Simulation summary

vdW-DF-C09 run on CsBrF2 in R-3m, No. 166, (0001) biaxial strain, ε = +1.5% finished: average volume per atom = 22.8 A^3/atom
HSEsol run on Ni2YLa in Pm, No. 6 finished: average volume per atom = 20.5 A^3/atom
HSE06 hybrid DFT run on Al2In2N3As in Cm, No. 8 finished: average volume per atom = 15.5 A^3/atom
r2SCAN meta-GGA run on SnTiBa2O6 in Fm-3m, No. 225 finished: average volume per atom = 13.4 A^3/atom
DFT (PBEsol) run on Ag2CaTe2 in P-3m1, No. 164 finished: average volume per atom = 26.3 A^3/atom
r2SCAN meta-GGA run on SnPb2SrO in P4/mmm, No. 123 finished: average volume per atom = 25.7 A^3/atom
HSE06 hybrid DFT run on RhIrMo2 in P4/mmm, No. 123, (001) biaxial strain, ε = +2.4% finished: average volume per atom = 14.8 A^3/atom
r2SCAN meta-GGA run on Mg2Ba2As2O in I4/mmm, No. 139 finished: average volume per atom = 23.7 A^3/atom
mBEEF run on Si7C in Pmm2, No. 25 finished: average volume per atom = 17.1 A^3/atom
revPBE0 run on Sn4SSeTe2 in R3m, No. 160, (11-20) biaxial strain, ε = +1.2% finished: average volume per atom = 30.9 A^3/atom
r²SCAN+rVV10 run on Co3Ta in I4/mmm, No. 139 finished: average volume per atom = 12.0 A^3/atom [expt.: Co3Ta (Pm-3m): volume 12.36 Å³/atom (diffraction)]
MACE-MPA-0+D3(BJ) (machine-learned potential) run on GaCaH5 in P21, No. 4 finished: average volume per atom = 10.6 A^3/atom